rSCAN run on hcp rhodium metal [P63/mmc, No. 194], 1.5 GPa finished: computed energy band gap = 0.00 eV; vs measured: Rh (Fm-3m) at ambient pressure: band gap = 0 eV (a metal, no gap)
optB88-vdW run on HfZr3N4 [Cmmm] finished: computed energy band gap = 0.00 eV
DFT (LDA) run on ordered GaTe0.5Se0.25S0.25 [P3m1, No. 156], P3m1 ordering, 25% unlike pairs finished: computed energy band gap = 0.42 eV
DFT (PBE) run on Cd1 Pb1 S2 [P3m1, No. 156], 2 GPa finished: computed energy band gap = 1.16 eV
hybrid DFT (HSE06) run on TiOBr, sheet finished: computed energy band gap = 0.00 eV
GW (G₀W₀@LDA) run on rock-salt barium selenide, 0.5 GPa finished: computed energy band gap = 2.80 eV; vs measured: BaSe (Fm-3m) at ambient pressure: band gap = 3.58 eV
HSE06@PBE run on ZrCl4 [P2/c], -3% uniaxial strain along [100], other dimensions held finished: computed energy band gap = 5.12 eV
HSEsol run on ordered W0.5Mo0.5Se2, free-standing 2D crystal, +0.75% in-plane uniaxial strain perpendicular to the shortest lattice vector finished: computed energy band gap = 1.96 eV